[DFT-PBEsol] Zn3SSeTe [P3m1]: formation energy from the elements = -0.6 eV atom⁻¹
[DFT-PBE] Li3Te4NbO12 [P1, #1] (remark: doubtful): m_e* = 2.25 mₑ
[DFT (r2SCAN)] TiO2 [P42/nmc]: mean atomic volume = 10 Å³/atom [expt.: TiO2 (P42/mnm): volume = 10.41 Å³/atom (diffraction)]
[DFT-PBEsol] Ga2AlInO6 [Cm, #8]: calculated min. direct gap = 2.260 eV
[DFT-PBEsol] ordered W0.5Mo0.5O3 [P4cc, #103], under biaxial strain of +1% in the (110) plane: strain perpendicular to the (110) plane = 0.516 %
[DFT-PBEsol] cubic perovskite MoBaO3 [Pm-3m, #221], at a pressure of 4 GPa: mean atomic volume = 13 Å³/atom
[DFT-PBEsol] In2GeSiO7 [Cm, #8], +1.5% [100] uniaxial strain: mean atomic volume = 13 Å³/atom
[PBE+D4] 2H delafossite copper indium oxide (remark: doubtful: the gap is so narrow that the bands may be crossed or inverted): calculated electronic band gap = 0.1 eV
[DFT (r2SCAN)] B5P3Sb2 [R3m]: m_e* = 0.31 mₑ
[DFT-PBEsol] rock-salt TiN [Fm-3m], -1% biaxial strain in the (001) plane: crystal density = 5.611 g/cm3, mean distance to the closest neighbouring atom = 2.082 Å, minimum distance from N to its nearest neighbors = 2.082 Å, maximum first-shell bond length around nitrogen = 2.112 Å, strain perpendicular to the (001) plane = 0.413 % [expt.: unstrained TiN (face-centred cubic, Fm-3m): density = 5.4 g/cm³ (298 K)]
[DFT (LDA)] Ga2S2Te [I41md, #109], under biaxial strain of +2.4% in the (001) plane (remark: doubtful): directionally averaged hole effective mass (harmonic mean) = 1.825 mₑ
[DFT-PBEsol] ordered InSe0.25S0.75 [Pm, #6]: directionally averaged hole effective mass (harmonic mean) = 0.308 mₑ
[DFT-PBEsol] AuFeTe2 [Cm]: minimum distance from Fe to its nearest neighbors = 2.473 Å, maximum first-shell bond length around iron = 2.550 Å
[DFT-PBE] SiO2 [I4/mmm]: m_e* = 0.60 mₑ [expt.: SiO2 (amorphous): electron mass = 0.5 m_e (film, tunnelling effective mass, thermally grown thin oxide, Fowler-Nordheim tunnelling)]
[DFT (r2SCAN)] nickel (Ni): density of states within about 0.2 eV of the Fermi energy = 1.285 states/eV per atom, average Fermi velocity = 3.425 10⁵ m/s, spin polarisation near the Fermi level = -77.56 %, maximum local spin moment = 0.720 μ_B [expt.: ordered moment = 0.62 μB (for Ni, neutron scattering)]
[DFT-PBE] ordered Cd0.5Zn0.5O [P-4m2, #115], biaxially strained by +1% in the (100) plane, cell otherwise fixed: mean distance to the closest neighbouring atom = 2.083 Å, minimum distance from Cd to its nearest neighbors = 2.235 Å, maximum first-shell bond length around cadmium = 2.235 Å
[DFT-PBEsol] tungsten(IV) telluride (WTe2), nanosheet, +0.8% in-plane uniaxial strain perpendicular to the shortest lattice vector: calculated min. direct gap = 1.184 eV
[DFT (LDA)] ThPt2Ge2 [P4/nmm], +2% biaxial strain in the (001) plane: density of states within about 0.2 eV of the Fermi energy = 0.438 states/eV per atom
[DFT-PBEsol] SnGeSi2O8 [Imm2, #44]: m_e* = 0.30 mₑ
[DFT-PBE] Mn11Ho3C4 [Cmmm, #65]: formation energy from the elements = -0.1 eV atom⁻¹
[DFT-PBEsol] ordered ZnS0.8Se0.2 [I-4m2, #119], under biaxial strain of -1.2% in the (001) plane: m_e* = 0.15 mₑ
[optB86b-vdW+U] Fe2OSe [Cmmm, #65], under biaxial strain of +2% in the (001) plane: net spin moment = 0.0 μB/atom
[DFT-PBEsol] ordered InP0.5As0.5 [R3m, #160], under biaxial strain of +3% in the (0001) plane: total energy per atom referenced to zero strain = 17.69 meV/atom, average of the two in-plane principal stresses (tension taken as positive) = 3.399 GPa
[DFT (r2SCAN)] Cd3Y [Fm-3m, #225], at a pressure of 1 GPa: a = 7.096 Å, crystal density = 7.923 g/cm3, mean distance to the closest neighbouring atom = 3.073 Å, minimum distance from Y to its nearest neighbors = 3.073 Å, maximum first-shell bond length around yttrium = 3.073 Å, volume change = -1.454 % [expt.: Cd3Y (Fm-3m) at ambient pressure: a = 7.412 Å (diffraction)]
[MS2] GaCuSSe [Pmm2, #25] (remark: doubtful: the gap is so narrow that the bands may be inverted): m_e* = 0.07 mₑ
[SevenNet-0 (machine-learned potential)] SnGe2Si3N8 [C2, #5]: lowest q = 0 optical phonon frequency ν_opt (minus sign if imaginary) = 115.8 cm⁻¹
[DFT (LDA)] Zr2Se3S, sheet: ionization energy = 5.8 eV
[MACE-MPA-0 (machine-learned potential)] In4Sb3Bi [Pmm2, #25], +1.5% shear, axes [010] and [001]: total energy per atom referenced to zero strain = 0.585 meV/atom, shear stress = 0.339 GPa
[PBE0@PBE] magnesite (magnesium carbonate) [R-3c, #167]: calculated electronic band gap = 7.9 eV
[DFT-PBEsol] cadmium(II) telluride (CdTe) [P6422, #181], +2% [0001] uniaxial strain: total energy per atom referenced to zero strain = 1.583 meV/atom, uniaxial stress σ (positive in tension) = 0.913 GPa
[HSE03] FeCuOTe [P3m1, #156] (remark: not the ground state): calculated electronic band gap = 0.0 eV
[rev-vdW-DF2] h-boron nitride, +2% axial strain along [1-100] at fixed cross-section (remark: doubtful): directionally averaged hole effective mass (harmonic mean) = 0.959 mₑ